{"compound": "rock-salt SnAs", "space_group": "Fm-3m", "method": "linear response in r2SCAN", "dimensionless e-ph coupling constant": 0.55, "experiment": "electron–phonon coupling constant = 0.66 (single crystal, by McMillan's formula, inverted McMillan equation from Tc and calorimetric Debye temperature)"}